DFT results

* α-tin monoxide: PBE+D3(BJ) average volume per atom 17.5 Å³/atom; vs experimental value: volume = 17.48 Å³/atom (diffraction)
* AlB<sub>3</sub>N<sub>2</sub>Sb<sub>2</sub> [No. 8]: PET-MAD-S 1.6 (machine-learned potential) average volume per atom 13.2 Å³/atom
* AgSbBr<sub>4</sub> [No. 156]: LDA (remark: without LO-TO splitting) highest Γ-point phonon frequency 179 1/cm
* α-molybdenum disilicide [No. 139], at 3 GPa: GGA-PBEsol average volume per atom 13.1 Å³/atom; vs experimental value: MoSi2 (I4/mmm) at ambient pressure: volume = 13.42 Å³/atom (diffraction)
* BaSeS [Cc]: LDA average electron effective mass 0.25 m_e
* Zr<sub>2</sub>GeSiO<sub>8</sub> [No. 82], uniaxially strained by -3.6% along [001]: GGA-PBEsol (remark: doubtful) harmonic average of the effective mass of holes over crystal directions 2.342 m_e
* SnGe<sub>2</sub>SiO<sub>8</sub> [No. 143]: r²SCAN theoretical energy gap 3.57 eV
* VW2MoS8 [P-6m2]: PBE+D3(BJ) density 6.225 g/cc, average distance from each atom to its closest neighbor 2.390 Å, unit-cell edge length a 3.150 Å, c lattice constant 23.93 Å, mean bond length between the V site and its 6 nearest neighbours 2.348 Å
* Ti<sub>2</sub>PdAu [No. 25], uniaxially strained by -0.75% along [001]: PBE+SOC density of electronic states g(E) within roughly 0.2 eV on either side of the Fermi level 1.148 states/eV per atom, average v<sub>F</sub> 2.579 10⁵ m/s
* 2H-CuAlO2 [P63/mmc], -2.4% biaxial strain in the (0001) plane: PET-OMat-S (machine-learned potential) lowest zone-center optical phonon frequency (negative if imaginary) 77.15 1/cm
* Ni<sub>2</sub>SeTe [No. 164]: PET-OMat-S (machine-learned potential) bulk modulus K 101 GPa
* InAlS3 [Cm]: PBE+D3(BJ) density 3.834 g/cc, average distance from each atom to its closest neighbor 2.396 Å, unit-cell edge length a 6.305 Å, unit-cell edge length b 3.666 Å, c lattice constant 8.919 Å, conventional-cell β 90.31 degrees
* MnFePd2 [P4/mmm]: GGA-PBE (remark: not the ground state; doubtful) spin polarisation near the Fermi level -69.75 %
* K4As3 [Cmcm]: GGA-PBEsol average volume per atom 32.4 Å³/atom
* Heusler MnPd<sub>2</sub>Sb: GGA-PBEsol density 10.03 g/cc, average distance from each atom to its closest neighbor 2.757 Å, unit-cell edge length a 6.366 Å, mean bond length between the Pd site and its 8 nearest neighbours 2.757 Å; vs experimental value: a = 6.424 Å (polycrystal, X-ray diffraction)
* SnPbO<sub>2</sub> [No. 99]: PBE+D3(BJ) unit-cell edge length a 3.919 Å, c lattice constant 4.858 Å, density 7.966 g/cc, average distance from each atom to its closest neighbor 2.256 Å, shortest Sn nearest-neighbour distance 2.221 Å, maximum first-shell bond length around tin 2.221 Å
* AlIn<sub>5</sub>NAs<sub>5</sub> [No. 6]: revTPSS (remark: doubtful: it includes the strain energy of another functional's geometry) formation energy -0.07 eV/atom
* NbW<sub>2</sub>CN<sub>2</sub> [No. 156]: WC (remark: doubtful: it includes the strain energy of another functional's geometry) formation energy -0.57 eV/atom
* Cd<sub>3</sub>HgSe<sub>4</sub> [No. 6]: B3LYP theoretical energy gap 1.18 eV
* zinc metastannate [No. 155], +2% biaxial strain in (0001), no Poisson relaxation: HSE06@PBE theoretical energy gap 2.75 eV; vs experimental value: ZnSnO3 (phase not stated): band gap = 3.5 eV (1e+20 carriers per cm³)
* Li2ZnTiH8 [P-1], -3% uniaxial strain along [001]: GGA-PBE theoretical smallest direct gap 1.339 eV
* boron nitride [No. 42], uniaxially strained by -2% along [010]: HSE06@PBE theoretical smallest direct gap 5.912 eV; vs experimental value: BN (hexagonal layered, P63/mmc): smallest direct gap = 6.36 eV (film, 300 K, photocurrent excitation spectroscopy)
* Sc<sub>2</sub>TaNbO<sub>8</sub> [No. 3], uniaxially strained by -2.4% along [100]: LDA (remark: doubtful) harmonic average of the effective mass of holes over crystal directions 1.226 m_e
* CsCl-type PdAl, at 5 GPa: MEAM (force field) average volume per atom 12.9 Å³/atom
* CsH<sub>2</sub>SbO<sub>4</sub> [No. 4], -0.75% equibiaxial strain in (001): GGA-PBE maximum first-shell bond length around antimony 1.944 Å, out-of-plane strain normal to (001) 0.728 %
* Sn5OS4 [I4/mmm]: GGA-PBEsol formation energy -0.49 eV/atom
* Sr<sub>2</sub>HfZrO<sub>6</sub> [No. 83]: MACE-MPA-0 (machine-learned potential) bulk modulus K 149 GPa
* CoNi<sub>3</sub>Si<sub>8</sub> [No. 166], applied [1-100]–[11-20] shear of +3.38%: LDA density of electronic states g(E) within roughly 0.4 eV on either side of the Fermi level 0.208 states/eV per atom, strain energy E<sub>s</sub> 3.839 meV per atom, stress in shear 2.936 GPa
* IrCo<sub>3</sub>Si<sub>4</sub> [No. 146], -3% equibiaxial strain in (0001): GFN1-xTB (tight binding) average volume per atom 12.0 Å³/atom
* Ga4AlP4As [Imm2], -0.8% biaxial strain in the (001) plane: GGA-PBEsol theoretical smallest direct gap 1.404 eV
* ZrSi<sub>3</sub>O<sub>8</sub> [No. 71]: LDA (remark: doubtful: it includes the strain energy of another functional's geometry) formation energy -3.12 eV/atom
* niobium disulfide, 2D sheet, uniaxial strain of +1.5% in the sheet plane, transverse to the shortest primitive vector: GFN1-xTB (tight binding) density of electronic states g(E) within roughly 0.2 eV on either side of the Fermi level 1.484 states/eV per atom, strain energy E<sub>s</sub> 1.159 meV per atom, uniaxial membrane stress (negative in compression) 0.715 N/m